At the r2SCAN+U level, V$_{4}$CoNiO$_{12}$ (space group P1) shows a compression modulus of 104 GPa. According to r²SCAN, the (100) surface of Au2S (space group Pn-3m) has a surface energy of 0.60 J/m². At the r²SCAN level, the (1 0 1) facet of CuCsSe$_{2}$ (space group P2$_{1}$/c) shows a surface energy of 0.23 J/m². At the r2SCAN+U level, Ga$_{2}$CaO$_{4}$ (space group Fd$\bar{3}$m) shows an average volume per atom of 11.7 Å^3/atom. Experimentally, Ga2CaO4 (P21/c) has a volume of 13.29 Å³/atom (diffraction). According to Boltzmann equation in r2SCAN+rVV10, CdMg$_{3}$Te$_{4}$ (space group P$\bar{4}$3m) has a relative coherence contribution to the lattice thermal conductivity at 300 K (BTE, r2SCAN) of 1.46 %, a r2SCAN Boltzmann-transport lattice thermal conductivity anisotropy (highest/lowest direction) at 300 K of 1.00, a κ$_{lat}$ along the lowest-conductivity axis (T = 300 K, r2SCAN+rVV10) of 6.62 W/(m K), a mean relative phonon linewidth at 300 K (BTE, r2SCAN) of 1.07 % and an average lattice thermal conductivity at 300 K from the Boltzmann transport equation with r2SCAN of 6.62 W/(m K). At the r²SCAN level, the (151) surface of CoPd5 (space group Cmmm) shows a work function φ of 4.84 eV. At the r2SCAN+rVV10 level, GaHo$_{4}$Se$_{3}$ (space group I4/mmm) shows an average volume per atom of 23.5 Å^3/atom. At the HSE level, AgAsS (space group Pca21) shows a calculated band gap of 0.00 eV. At the HSE level, orthorhombic Ca$_{2}$Si (space group Pnma) shows a calculated band gap of 0.71 eV. Experimentally, Ca2Si (Pnma) has a band gap of 0.9 eV (298 K). At the r²SCAN level, MnWB$_{2}$ (space group Amm2) shows a compression modulus of 277 GPa. At the r2SCAN+rVV10 level, ZnMg$_{3}$Te$_{4}$ (space group I$\bar{4}$2m) shows a calculated Kane parameter E$_{p}$ for the transition across the lowest direct bandgap of 11.84 eV. At the r²SCAN level, the (0 0 1) facet of MnBrF (space group Pmmn) shows an IP of 6.91 eV.